[r²SCAN] Sc-Ni-Zn compound ScNiZn4 in C2/m: g(EF) = 0.42 per eV per atom
[r²SCAN] Ta-Nb-Mo compound TaNb14Mo in P4/mmm: unscreened Drude ħω_p = 7.79 eV, lowest plasmon energy = 10.54 eV, plasmonic figure of merit −ε′/ε″ at 633 nm = 0.11, percentage of solar radiation absorbed by an opaque slab = 31 %, daylight transmittance of a 10 nm film = 21 %, bandwidth of hyperbolic dispersion = 0.00 eV
[r²SCAN] Ni3Cu in Pnma: nickel 3d occupation number per atom = 8.8, Ni 3d-band center vs. EF (occupied states) = -2.10 eV, copper 3d occupation number per atom = 9.7, Cu 3d-band center vs. EF (occupied states) = -3.03 eV
[r²SCAN] PdIrO4 in I41md: g(EF) = 0.50 per eV per atom
[r²SCAN] Sc-Zr-Pt compound Sc5ZrPt6 in Immm: absorptive part of the interband relative permittivity at 3 eV = 3.0, absorptive part of the interband relative permittivity at 5 eV = 19
[r²SCAN] Ca3MgAg8 in R3m: absorption cross section per unit volume of a small sphere in water from 400 to 700 nm = 42 μm²/μm³, absorption cross section per unit volume of a small sphere in water from 700 to 1350 nm = 2.2 μm²/μm³
[r2SCAN+U] BiMn2O5 in Pbam: pressure coefficient of the band gap dE_g/dP = -2.8 meV/GPa, calculated volume deformation potential of the band gap aV = 0.38 eV, calculated volume deformation potential of the minimum direct band gap = 0.43 eV, d ln M/d ln V = 0.28, incompressibility K = 137 GPa [experimental value: bulk modulus 138 GPa (synchrotron powder XRD in diamond anvil cell)]
[r²SCAN] Y-Zn-Ga compound Y4Zn3Ga in R-3m: elastic shear modulus = 41.5 GPa, Young's modulus E = 103 GPa, Poisson ratio (ν) = 0.24, crystal density = 5.69 g/cc, incompressibility K = 66.9 GPa, universal anisotropy = 0.52
[HSE06] CuV3(PO4)6 in R3: calculated bandgap energy = 2.53 eV
[r2SCAN+rVV10 shifted to the HSE06 gap] francium silver sulfide (FrAgS) in Cmcm: lowest photon energy with direct absorption coefficient α_dir ≥ 1 μm⁻¹ = 3.49 eV, calculated blueshift of the absorption onset from the bandgap = 0.76 eV, lowest photon energy with direct absorption coefficient α_dir ≥ 10 μm⁻¹ = 3.90 eV, direct absorption coefficient at 589 nm = 0.00 per μm, ideal solar cell efficiency for a 0.5 μm thick absorber with direct absorption only = 1.3 %
[r2SCAN+U] nickel scandium oxide (Ni2Sc2O7) in Fd-3m: incompressibility = 232 GPa
[r2SCAN + spin-orbit coupling] V2CSb in R-3m: magneto-crystalline anisotropy energy density K_MCA = 0.62 MJ/m³, MCA energy = 0.11 meV per magnetic atom
[r2SCAN+rVV10] lithium barium cadmium arsenide (Li2Ba3Cd2As4) in P-3m1: first-neighbor distance r(Li–As) = 2.63 Å, first-neighbor distance r(Cd–As) = 2.76 Å, first-neighbor distance r(Ba–As) = 3.31 Å
[HSE06] calcium silver cobalt fluoride (CaAgCoF6) in Cc: calculated minimum direct band gap = 2.17 eV
[r2SCAN+rVV10] Y4AuTeSe2 in P2/m: mean ε2 over 800–2500 nm (interband only, no Drude term) = 22
[r2SCAN+rVV10] Sn3As2S6 in P-3: pressure coefficient of the band gap dE_g/dP = -79.4 meV/GPa, calculated volume deformation potential of the band gap aV = 2.93 eV, calculated volume deformation potential of the minimum direct band gap = 0.31 eV, incompressibility K = 36.9 GPa
[r²SCAN] plutonium rhodium silicide (PuRh2Si2) in I4/mmm: formation energy = -1.05 eV per atom
[r²SCAN] V2Rh3In in P4/mmm: unscreened Drude ħω_p = 3.82 eV, minimum unscreened plasma energy over polarizations = 3.04 eV, lowest plasmon energy = 11.61 eV, percentage of solar radiation absorbed by an opaque slab = 37 %, daylight transmittance of a 10 nm film = 15 %, bandwidth of hyperbolic dispersion = 0.00 eV
[r²SCAN] V6NiAu in Pm-3: mean Bader charge on vanadium atoms = 0.59 e, mean Bader charge on nickel atoms = -1.43 e, mean Bader charge on gold atoms = -2.09 e
[r2SCAN+U] Sr2CoO3Cl in P2_1/m: K/μ = 1.94, longitudinal sound velocity = 4.98 km/s, shear sound velocity = 2.75 km/s, Debye velocity = 3.07 km/s, θD = 364 K, minimum lattice contribution to the thermal conductivity = 0.93 W/mK
[r²SCAN] La2CrPdAs2O2 in P-4m2: Vzz(La) = 6.75 ×10²¹ V/m², EFG asymmetry (La) = 0.26, magnitude of e²qQ/h at the La site = 33.6 MHz, highest ν_NQR(La) = 7.16 MHz, Vzz(Cr) = 0.53 ×10²¹ V/m², EFG asymmetry (Cr) = 0.00
[r²SCAN] La-Mn-Ru compound LaMnRu in Imma: lanthanum 5d occupation number per atom = 2.5, La 5d-band center vs. EF (occupied states) = -2.27 eV, lanthanum 4f occupation number per atom = 0.2, La 4f-band center vs. EF (occupied states) = -1.60 eV, manganese 3d occupation number per atom = 5.4, Mn 3d-band center vs. EF (occupied states) = -3.21 eV
[r²SCAN] VCr2B6 in P6/mmm: Vzz(V) = 2.27 ×10²¹ V/m², EFG asymmetry (V) = 0.00, magnitude of e²qQ/h at the V site = 2.86 MHz, highest ν_NQR(V) = 0.612 MHz, Vzz(Cr) = 0.24 ×10²¹ V/m², EFG asymmetry (Cr) = 0.00
[r²SCAN] Ce-Pt compound CePt3 in Pm-3m: absorptive part of the interband relative permittivity at 3 eV = 28, absorptive part of the interband relative permittivity at 5 eV = 12
[r2SCAN+rVV10] lanthanum ruthenium platinum chloride (La6Ru2PtCl3) in C2/m: mean Bader charge on lanthanum atoms = 1.37 e, mean Bader charge on ruthenium atoms = -1.86 e, mean Bader charge on platinum atoms = -1.85 e, mean Bader charge on chlorine atoms = -0.89 e
[r²SCAN] calcium rhodium antimonide (CaRhSb2) in P4/nmm: absorptive part of the interband relative permittivity at 3 eV = 7.2, absorptive part of the interband relative permittivity at 5 eV = 8.0
[r2SCAN+rVV10] KNa2AsS4 in I-42m: conduction-band density-of-states effective mass = 0.74 m_0, effective DOS Nc (T = 300 K) = 1.6e+19 per cm³, spacing of the two lowest CBs = 2.31 eV, effective mass (holes) = 2.1 m_0, DOS effective mass m*_DOS (holes) = 3.7 m_0, VB effective density of states at 300 K = 1.8e+20 per cm³
[r²SCAN] La3Ga5 in Cmcm: resistivity–mean free path product along the worst axis = 52.9 ×10⁻¹⁶ Ω m²
[r2SCAN+rVV10] mercury palladium selenide (HgPdSe2) in C2/m: mean Bader charge on mercury atoms = 0.36 e, mean Bader charge on palladium atoms = 0.20 e, mean Bader charge on selenium atoms = -0.28 e
[r²SCAN] Y-Rh-In compound Y11Rh4In9 in Cmmm: first-neighbor distance r(Y–Rh) = 2.76 Å, first-neighbor distance r(Rh–In) = 2.97 Å, first-neighbor distance r(Y–In) = 3.17 Å
[r2SCAN+rVV10] calcium gallium antimonide (Ca3Ga2Sb4) in Pnnm: g(EF) = 0.015 per eV per atom
[r2SCAN+rVV10] Zr6BI12 in R-3: elastic shear modulus = 17.6 GPa, Young's modulus E = 41.7 GPa, Poisson ratio (ν) = 0.18, crystal density = 5.58 g/cc, incompressibility K = 21.6 GPa, universal anisotropy = 0.13